First-principles data

At the r2SCAN+rVV10 level, Ba₃ZrSnPbO₉ (P3m1) shows an electron band mass of 0.33 m0.

At the DFT-LDA level, ordered InSe₂.₅S₀.₅ (P1) (remark: without LO-TO splitting) shows a top zone-centre optical mode of 298 1/cm.

At the r²SCAN level, ordered ZrAgGa₀.₅Al₀.₅ (P6̄m2) shows a ρ_0λ along c of 5.396 10⁻¹⁶ Ω m².

At the r²SCAN level, In₃AlN₃P (P3m1) (remark: doubtful) shows a phonon contribution to the basal-plane electrical resistivity at 300 K of 53.39 μΩ·cm, a ρ_c (phonon-limited, 300 K) of 94.04 μΩ·cm, an e-ph coupling constant of 0.264 and an electron mean free path at 300 K of 16.59 nm.

According to r2SCAN+rVV10, MoO₂I₂ (C2/c) has a wavenumber of the lowest-lying optical phonon at the Brillouin zone centre (negative if imaginary) of 40.19 1/cm.

According to r²SCAN, CdHfO₃ (cadmium hafnate) (R3̄) has an ε(0) of 15.2.

At the DFT-LDA level, TiSn₃Te₄S₄ (P2/m) shows a DOS within ~0.4 eV of E_F of 0.445 states/eV per atom.

Experimentally, unstrained GeO2 (P42/mnm) has a static permittivity of 14.5 (single crystal, in the basal plane, infrared reflectance). At the r²SCAN level, α-quartz germanium(IV) oxide (applied [11̄00]–[112̄0] shear of +6.75%) shows an ε(0) of 5.9.

At the GGA-PBEsol level, Mn₃Mo (Immm) ((001) plane strained biaxially by -0.8%) shows a wavenumber of the lowest-lying optical phonon at the Brillouin zone centre (negative if imaginary) of 144.8 1/cm.

According to HSE, ordered Cd₀.₇₅Hg₀.₂₅Te (R3m) (at a pressure of 1 GPa) has a wavenumber of the lowest-lying optical phonon at the Brillouin zone centre (negative if imaginary) of 21.06 1/cm.

At the HLE17 level, Au2AgSn (Pm) (on the lattice of Au2InSn) shows a DOS within ~0.2 eV of E_F of 0.343 states/eV per atom and an avg. Fermi velocity v_F of 9.402 10⁵ m/s.

According to r2SCAN+rVV10, TiNbAl₆ (P4/mmm) has a DOS within ~0.2 eV of E_F of 0.268 states/eV per atom.

At the GW (G₀W₀@HSE06) level, CdBe₄SSe₄ (I4̄m2) shows a calculated energy gap of 3.77 eV.

According to HISS, Sn₂CN₄ (Aea2) has a calculated energy gap of 3.67 eV.

In experiments on Ni3Sn (LT, P63/mmc), the formation enthalpy is -93.8 kJ/mol (298 K). According to HSE, Ni₃Sn (I4/mmm) (remark: doubtful: it includes the strain energy of another functional's geometry) has a ΔH_f of -0.16 eV atom⁻¹.

According to SevenNet-l3i5 (machine-learned potential), CdZn3O4 (R3m) has a wavenumber of the lowest-lying optical phonon at the Brillouin zone centre (negative if imaginary) of 45.75 1/cm.

According to AM05+SOC, CoPtGe (F4̄3m) has a DOS within ~0.2 eV of E_F of 0.615 states/eV per atom and an avg. Fermi velocity v_F of 4.654 10⁵ m/s.

According to PET-OMat-S (machine-learned potential), Sc2SbTe (R3m) (remark: without LO-TO splitting) has a top zone-centre optical mode of 219 1/cm.

At the r2SCAN+D3(BJ) level, NaBaAgSnS₄ (I4̄) (at a pressure of 1 GPa) shows a calculated smallest direct gap of 2.174 eV.

According to GLLB-SC, ordered Mg₀.₅Cd₀.₅Te (P4̄m2) (at a pressure of 1 GPa) has a calculated smallest direct gap of 2.707 eV.

According to PET-MAD-S 1.6 (machine-learned potential), KTlH2Br4 (I422) has a ΔH_f of -0.98 eV atom⁻¹.

According to PET-OMat-S (machine-learned potential), Co₇Al (Fm3̄m) (-1.5% [001] uniaxial strain) has an elastic strain energy of 0.676 meV per atom and a uniaxial stress (tension positive) of -1.320 GPa.

At the HISS level, CrAu₄ (C2/m) ((001) plane strained biaxially by +4.5%) shows a calculated energy gap of 0.00 eV.

According to GGA-PBEsol, InAlN2 (Pmm2) has a polycrystalline transverse sound velocity of 3.729 km s⁻¹ and a θ_D from the mean sound velocity of 530.5 K.